DFT results

HSE06@PBE run on AsAlO3 (R3m), at 3 GPa finished: computed smallest direct gap = 5.708 eV
HSE06@PBE run on InAlP2 (P-4m2), on the lattice of GaAlP2 finished: computed smallest direct gap = 2.440 eV; vs measured: Al0.5In0.5P (alloy, F-43m): smallest direct gap 2.61 eV (film, 6e+17 carriers per cm³, p-type cladding layer in laser structure, photoreflectance)
PBE0@PBE run on Ga2AlSbAs2 (Imm2, #44) finished: computed smallest direct gap = 1.371 eV
HSE06 run on Sc2Se2Te, atomically thin sheet finished: computed smallest direct gap = 1.957 eV
HSE06 run on BiAl3O6 (R3) finished: computed smallest direct gap = 4.018 eV
LDA run on TaSbO5 (I4mm, #107) finished: computed smallest direct gap = 1.982 eV
PBEsol run on Cd2SeTe (P3m1, #156), (0001)-plane biaxial strain: -1.5% (remark: doubtful: the gap is so narrow that the bands may be crossed or inverted) finished: computed smallest direct gap = 0.051 eV
HSE06 run on HgGeS2, atomically thin sheet, at the lattice parameters of HgGeSe2 finished: computed smallest direct gap = 1.103 eV
LDA run on 2H delafossite CuGaO2 finished: computed smallest direct gap = 1.661 eV; vs measured: CuGaO2 (Pna21): band gap 1.47 eV (powder, diffuse reflectance absorption edge)
PBE run on scandium indium nitride ScInN2 (R-3m, #166) finished: computed smallest direct gap = 2.364 eV
GW (G₀W₀@PBE) run on Na2HCl (R-3m) finished: computed smallest direct gap = 6.636 eV
HSE06@PBE run on SiP2O7 (P6_3/m, #176), under biaxial strain of +3% in the (0001) plane, other dimensions fixed finished: computed smallest direct gap = 7.722 eV